Within PBE, nickel orthosilicate spinel (magnetic moments reversed on every other (001) plane) is found to have a maximum site-projected spin moment of 1.609 Bohr magnetons and a total energy relative to the FM-initialised calculation of 25.41 meV per Ni atom. In the lab, Ni2SiO4 (Pnma) shows an ordered moment of 2.08 μB (for Ni, 2 K, neutron powder diffraction).